Simulation summary

Q: What does MACE-MPA-0 (machine-learned potential) give for FeGa₄ (Im3̄m, cubic)?
A: The bulk modulus B_0 is 92 GPa.

Task: estimate the GFN1-xTB (tight binding) result for TiSi₃C₄ (P4̄m2, tetragonal).
Answer: bulk modulus B_0 185 GPa

Task: estimate the PBEsol result for ZnCdGaSc₃O₈ (R3m, rhombohedral).
Answer: bulk modulus B_0 159 GPa

Q: What does SevenNet-l3i5 (machine-learned potential) give for ordered PbGe₀.₅Si₀.₅O₄ (I4̄, tetragonal)?
A: The bulk modulus B_0 is 107 GPa.

Q: What does PET-OMat-S (machine-learned potential) give for WTiIr₂Co₄ (Amm2, orthorhombic)?
A: The bulk modulus B_0 is 247 GPa.

Q: What does SevenNet-0 (machine-learned potential) give for ScGeSbTe₄ (Cmme, orthorhombic)?
A: The bulk modulus B_0 is 39 GPa.

Q: What does PBE give for ordered Si₀.₅Ge₀.₅ (Pm, monoclinic)?
A: The bulk modulus B_0 is 74 GPa.

Task: estimate the PBE result for copper.
Answer: bulk modulus B_0 138 GPa
Measurements on it find a bulk modulus of 137.8 GPa.

Task: estimate the MACE-MPA-0 (machine-learned potential) result for ScNiBi (F-43m) (on the lattice of YNiBi).
Answer: bulk modulus B_0 57 GPa

Q: What does GFN1-xTB (tight binding) give for Ge₂Si (C2/m, monoclinic)?
A: The bulk modulus B_0 is 74 GPa.

Task: estimate the PBEsol result for cubic perovskite rubidium lead bromide (in the CsPbBr₃ lattice).
Answer: bulk modulus B_0 21 GPa

Task: estimate the PBE+SOC result for ordered Ba₀.₂₅Ca₀.₇₅ (Fm3̄m, cubic).
Answer: bulk modulus B_0 14 GPa

Task: estimate the MACE-MPA-0 (machine-learned potential) result for GeHfO₄ (P2₁/c, monoclinic).
Answer: bulk modulus B_0 185 GPa
Experiment gives GeHfO4 (I41/a) a bulk modulus of 242 GPa.

Task: estimate the MACE-MPA-0 (machine-learned potential) result for ordered Ta₀.₅Nb₀.₅C (P6̄m2, hexagonal).
Answer: bulk modulus B_0 285 GPa

Task: estimate the MACE-MPA-0 (machine-learned potential) result for ordered PbS₀.₅Se₀.₅ (Pmmn, orthorhombic).
Answer: bulk modulus B_0 47 GPa

Task: estimate the PET-OMat-S (machine-learned potential) result for rubidium (Im3̄m, cubic).
Answer: bulk modulus B_0 4 GPa
In experiments on it, the bulk modulus is 2.6 GPa (cubic, 298 K).

Q: What does PET-OMat-S (machine-learned potential) give for InBNP (P3m1, trigonal)?
A: The bulk modulus B_0 is 122 GPa.

Q: What does MACE-MPA-0 (machine-learned potential) give for YScAlN₃ (P3m1, trigonal)?
A: The bulk modulus B_0 is 181 GPa.

Task: estimate the SevenNet-0 (machine-learned potential) result for Hf2ZrCN2 (C2).
Answer: bulk modulus B_0 239 GPa

Task: estimate the PBE+D3(BJ) result for Al₂AsBi (P3m1, trigonal).
Answer: bulk modulus B_0 54 GPa

Q: What does PET-OMat-S (machine-learned potential) give for MnPdCo₂Ni₄ (Pmm2, orthorhombic)?
A: The bulk modulus B_0 is 164 GPa.

Task: estimate the PBEsol result for SiSb (Fm3̄m, cubic).
Answer: bulk modulus B_0 81 GPa

Task: estimate the PET-MAD-S 1.6 (machine-learned potential) result for ordered Sn₁.₅Ge₀.₅C (I4̄m2, tetragonal).
Answer: bulk modulus B_0 95 GPa

Task: estimate the PBE result for MgZn2S2Se (P3m1).
Answer: bulk modulus B_0 60 GPa

Task: estimate the r²SCAN result for cinnabar (HgS) (P3221).
Answer: bulk modulus B_0 18 GPa
Experiment gives it a bulk modulus of 19.4 GPa (powder, high-pressure X-ray diffraction to 20 GPa).

Task: estimate the MACE-MPA-0 (machine-learned potential) result for ScGaAl2O6 (R3).
Answer: bulk modulus B_0 198 GPa

Q: What does MACE-MPA-0 (machine-learned potential) give for Hf4AgZnAl6 (C2/m)?
A: The bulk modulus B_0 is 138 GPa.

Task: estimate the PET-MAD-S 1.6 (machine-learned potential) result for AuScSe₂ (P3m1, trigonal).
Answer: bulk modulus B_0 29 GPa

Task: estimate the MACE-MPA-0 (machine-learned potential) result for L12 Pd₃Mn.
Answer: bulk modulus B_0 141 GPa

Q: What does MACE-MPA-0+D3(BJ) (machine-learned potential) give for niobium nitride (I4₁md, tetragonal)?
A: The bulk modulus B_0 is 399 GPa.
Experiment gives NbN (hexagonal epsilon-NbN, P63/mmc) a bulk modulus of 360 GPa (powder, synchrotron XRD in diamond-anvil cell).

Task: estimate the PET-OMat-S (machine-learned potential) result for Zr₈Al₄CN₃ (P3̄m1, trigonal).
Answer: bulk modulus B_0 125 GPa

Task: estimate the PET-OMat-S (machine-learned potential) result for iron(II) sulfide (Fm3̄m, cubic) (remark: not the ground state).
Answer: bulk modulus B_0 82 GPa
Experimentally, FeS (troilite) has a bulk modulus of 82 GPa (single crystal, isothermal, diamond-anvil XRD).